B2 CsI by optB88-vdW => polycrystalline shear modulus G 8.72 GPa, polycrystalline Young's modulus E 21.7 GPa, Poisson's ratio (polycrystalline average) 0.245, elastic stiffness constant C11 26.5 GPa, elastic stiffness constant C12 8.1 GPa, elastic stiffness constant C13 8.1 GPa [experiment: shear modulus = 7.3 GPa (CsCl type), Young's modulus = 18 GPa, Poisson's ratio = 0.26 (CsCl type), C11 = 24.46 GPa (CsCl type, single crystal, 298 K, adiabatic), C12 = 6.7 GPa (300 K)]
orthorhombic Mo2BC in Cmcm, orthorhombic by DFT (r2SCAN) => polycrystalline shear modulus G 196 GPa, polycrystalline Young's modulus E 491 GPa, Poisson's ratio (polycrystalline average) 0.254, elastic stiffness constant C11 557 GPa, elastic stiffness constant C12 212 GPa, elastic stiffness constant C13 220 GPa [experiment: Young's modulus = 460 GPa (orthorhombic)]
B2 TiCo by HSE06+D3 => polycrystalline shear modulus G 116 GPa, polycrystalline Young's modulus E 283 GPa, Poisson's ratio (polycrystalline average) 0.221, elastic stiffness constant C11 303 GPa, elastic stiffness constant C12 102 GPa, elastic stiffness constant C13 102 GPa [experiment: shear modulus = 54 GPa, Young's modulus = 143 GPa, C11 = 203 GPa (rectangular parallelepiped resonance), C12 = 129 GPa (rectangular parallelepiped resonance)]
orthorhombic Mg10Si3O14(OH)4 in Pnn2, orthorhombic by HSEsol => polycrystalline shear modulus G 101 GPa, polycrystalline Young's modulus E 250 GPa, Poisson's ratio (polycrystalline average) 0.235, elastic stiffness constant C11 290 GPa, elastic stiffness constant C12 73.9 GPa, elastic stiffness constant C13 99.0 GPa [experiment: Mg10Si3O14(OH)4 (superhydrous B, Pnnm): shear modulus = 96.99 GPa (Hill average of single-crystal elastic constants), Poisson's ratio = 0.24 (Hill average of single-crystal elastic constants)]